Simulation summary

Mn4FePtNi4 (P4mm) was studied in HSE06 hybrid DFT, where its volume equals 13.2 Å³/atom. Within r2SCAN meta-GGA, HfC12 (Fm-3m) is found to have a volume of 7.1 Å³/atom. K2H4CoS2O10 (P-1) was studied in r2SCAN meta-GGA, where its volume equals 11.5 Å³/atom. LiO2Cl (Cmcm) was studied in HSE06+D3(BJ), where its volume equals 13.4 Å³/atom. Experiment gives LiO2Cl (P42/ncm) a volume of 14.35 Å³/atom (293 K, diffraction). manganese aluminum boride MAB phase (Cmmm) (+2.4% equibiaxial strain in (100)) was studied in GGA-PBEsol, where its volume equals 9.1 Å³/atom. Experiment gives unstrained Mn2AlB2 (Cmmm) a volume of 9.35 Å³/atom (diffraction). Within GGA-PBEsol, Ti2Co3Ni2Al3 (P4mm) (P = 6 GPa) is found to have a volume of 11.6 Å³/atom. Within r2SCAN meta-GGA, Ti3Si4C7 (R3m) (P = 1.5 GPa) is found to have a volume of 11.4 Å³/atom. Within vdW-DF3-opt2, C8H5ClN4 (P-1) is found to have a volume of 10.7 Å³/atom. In experiments on it, the volume is 11.48 Å³/atom (187 K, diffraction). Within PET-OMAD-S (machine-learned potential), ordered ScInTe1.75Se0.25 (R3m) is found to have a volume of 28.7 Å³/atom. Within OFR2, Pt7Sn (Fm-3m) is found to have a volume of 15.6 Å³/atom. Within PET-OMat-S (machine-learned potential), ordered Mg0.6Zn0.4Se0.4Te0.6 (Imm2) is found to have a volume of 29.7 Å³/atom. ordered Mo0.5W0.5Co2Ni (Cmmm) (+1.2% equibiaxial strain in (010)) was studied in GGA-PBEsol, where its volume equals 11.4 Å³/atom. ordered CuBSTe0.5Se0.5 (C2) was studied in GGA-PBEsol, where its volume equals 16.1 Å³/atom. CsCl-type cobalt monosilicide (+1.6% [001] uniaxial strain) was studied in N12, where its volume equals 10.7 Å³/atom. CaZnSi (P63/mmc) (-2.25% biaxial strain in the (0001) plane) was studied in PET-OMAD-S (machine-learned potential), where its volume equals 19.9 Å³/atom. Within TM, Ta3MnFe2 (P4/mmm) is found to have a volume of 14.1 Å³/atom. GdPd2Sn3 (Pbcm) was studied in PBE+U, where its volume equals 22.6 Å³/atom. Ba2LaTaO6 (C2/m) (+0.5% [100] uniaxial strain) was studied in r2SCAN meta-GGA, where its volume equals 16.2 Å³/atom. hexagonal nickel nitride (+0.5% [1-100] uniaxial strain) was studied in HSE06 hybrid DFT, where its volume equals 9.6 Å³/atom. BeCN2 (I-42d) was studied in BEEF-vdW, where its volume equals 9.7 Å³/atom. CdHgSe2 (P-4m2) was studied in PBEsol+D3(BJ), where its volume equals 27.4 Å³/atom. silver zinc tin sulfide (P-42c) was studied in GGA-PBEsol, where its volume equals 22.3 Å³/atom. Mo2In2C (P63/mmc) was studied in GGA-PBEsol, where its volume equals 16.3 Å³/atom. Within GGA-PBEsol, In3GaTeS3 (Pm) (-0.5% biaxial strain in the (001) plane) is found to have a volume of 24.2 Å³/atom. orthorhombic CaZrO3 (Pnma) (+0.8% biaxial strain in the (010) plane) was studied in GGA-PBEsol, where its volume equals 12.9 Å³/atom. Measurements on unstrained CaZrO3 (Pnma) find a volume of 12.87 Å³/atom (diffraction). Within r2SCAN meta-GGA, Ti2ZrMoC4 (C2/m) is found to have a volume of 10.8 Å³/atom. Within r2SCAN meta-GGA, CaAuGa6 (P4/mmm) (P = 15 GPa) is found to have a volume of 16.7 Å³/atom. Within r2SCAN meta-GGA, zinc tungstate (Pnc2) is found to have a volume of 11.1 Å³/atom. In experiments on ZnWO4 (P2/c), the volume is 11.07 Å³/atom (293 K, diffraction). Within r2SCAN meta-GGA, Cu7AgIn (Imm2) is found to have a volume of 13.2 Å³/atom. In5AlP6 (C2/m) was studied in PET-MAD-S 1.6 (machine-learned potential), where its volume equals 19.9 Å³/atom. Within GGA-PBEsol, TiAl2 (I41/amd) (+1.5% equibiaxial strain in (001)) is found to have a volume of 15.9 Å³/atom. In experiments on unstrained TiAl2 (Cmmm), the volume is 16.09 Å³/atom (diffraction). Within GGA-PBEsol, Cs2InBiBr6 (Fm-3m) (-1% equibiaxial strain in (001)) is found to have a volume of 38.9 Å³/atom.